Calculated properties

## strontium iron oxide Sr$_{3}$Fe$_{4}$O$_{12}$ (R3m)
r2SCAN results
volume: 12.2 Å³ per atom

## manganese fluoride MnF$_{3}$ (P6/m)
HSE06 results
volume: 15.8 Å³ per atom
experiment: MnF3 (C2/c): volume = 12.55 Å³/atom (diffraction)